DFT results

FeRh$_4$ in No. 166 (at a pressure of 8 GPa) was studied in PBEsol, where its cell volume per atom equals 12.8 Å^3/atom.
Within PBEsol, InCdPdPt in No. 47 is found to have a cell volume per atom of 16.9 Å^3/atom.
Within HISS+SOC, Nb6NiAg in Pm-3 is found to have a cell volume per atom of 16.9 Å^3/atom.
Within PBEsol, GaNiF$_6$ in No. 148 (treated as non-magnetic) is found to have a cell volume per atom of 11.3 Å^3/atom.
WTi$_4$C$_2$N$_3$ in No. 160 was studied in PET-OMat-S (machine-learned potential), where its cell volume per atom equals 10.0 Å^3/atom.
Within PBEsol, NiTeO in No. 129 is found to have a cell volume per atom of 17.5 Å^3/atom.
Cu3GeS4 in Pmn21 was studied in r²SCAN, where its cell volume per atom equals 18.0 Å^3/atom. Experimentally, Cu3GeS4 (C2/c) has a volume of 28.57 Å³/atom (296 K, diffraction).
W$_3$S$_2$Se$_2$Te$_2$ in No. 156 was studied in r2SCAN+D3(BJ), where its cell volume per atom equals 21.7 Å^3/atom.
BiSn$_2$Au in No. 166 was studied in PET-OMat-S (machine-learned potential), where its cell volume per atom equals 28.6 Å^3/atom.
Within MACE-MPA-0 (machine-learned potential), TlRhFeZr in No. 216 is found to have a cell volume per atom of 17.1 Å^3/atom.
Within r2SCAN+rVV10, SnCs$_2$ClBr$_5$ in No. 107 is found to have a cell volume per atom of 34.2 Å^3/atom.
Within PET-OMat-S (machine-learned potential), Zn$_3$Cu$_2$Ni$_3$ in No. 71 (-3% equibiaxial strain in (001)) is found to have a cell volume per atom of 11.5 Å^3/atom.
Within PBEsol, CuY$_3$Se$_6$ in No. 2 is found to have a cell volume per atom of 24.0 Å^3/atom.
Cd$_2$MgSSe$_2$ in No. 44 was studied in B3PW91, where its cell volume per atom equals 27.0 Å^3/atom.
Within PET-OMat-S (machine-learned potential), GaIn$_2$Sc$_2$N$_5$ in No. 160 (at a pressure of 20 GPa) is found to have a cell volume per atom of 10.8 Å^3/atom.
Within PET-OMat-S (machine-learned potential), W$_5$Te$_8$ in No. 12 (-1.5% uniaxial deformation along [001]) is found to have a cell volume per atom of 24.1 Å^3/atom.